Computed values

We ran DFT (r2SCAN) on tetragonal manganese arsenide (Mn2As) (#129) and found that its bulk modulus B_0 is 75 GPa.
When monoclinic lithium tin telluride (Li2SnTe3) (#9) is calculated with DFT (r2SCAN), the bulk modulus B_0 is 22 GPa.
When rhombohedral GaMg2O6Sb (#146) is calculated with DFT (r2SCAN), the bulk modulus B_0 is 184 GPa.
When rhombohedral Ge3Te4 (#166) is calculated with r²SCAN+D4, the bulk modulus B_0 is 36 GPa.
When rhombohedral BiGeTe3 (#148) is calculated with r²SCAN+D4, the bulk modulus B_0 is 21 GPa.
When triclinic zinc tantalum oxide (ZnTaO3) (#2) is calculated with DFT (r2SCAN), the bulk modulus B_0 is 161 GPa.
In experiments on O7V2Zr (Pa-3), the bulk modulus is 17 GPa (high-pressure synchrotron X-ray powder diffraction). When cubic O7V2Zr (#205) is calculated with r²SCAN+U, the bulk modulus B_0 is 76 GPa.
When half-Heusler IrSbZr is calculated with DFT (r2SCAN), the bulk modulus B_0 is 162 GPa.
Experimentally, CoLiO2 (R-3m) has a bulk modulus of 149 GPa. We ran DFT (r2SCAN) on layered CoLiO2 (#166) (spin polarisation off) and found that its bulk modulus B_0 is 165 GPa.
We ran DFT (r2SCAN) on monoclinic C2SbTh2 (#12) and found that its bulk modulus B_0 is 102 GPa.
When monoclinic As2H3LiO7 (#12) is calculated with DFT (r2SCAN), the bulk modulus B_0 is 43 GPa.
We ran DFT (r2SCAN) on tetragonal lanthanum manganese silicide (LaMnSi) (#129) and found that its bulk modulus B_0 is 61 GPa.